cubic intermetallic ZnPb [Pm-3m, cubic] was studied in WC, where its V/N equals 23.0 Å^3/atom. wurtzite InSb was studied in PET-OMAD-S (machine-learned potential), where its V/N equals 34.6 Å^3/atom. Measurements on InSb (F-43m) find a volume of 33.85 Å³/atom (diffraction). Within MACE-MPA-0 (machine-learned potential), TiO2-II [Pbcn, orthorhombic] is found to have a V/N of 10.6 Å^3/atom. In the lab, TiO2 (P42/mnm) shows a volume of 10.39 Å³/atom (diffraction). B2 RuAl [Pm-3m, cubic] was studied in DFT (PBE), where its V/N equals 13.6 Å^3/atom. As measured, it has a volume of 13.39 Å³/atom (diffraction).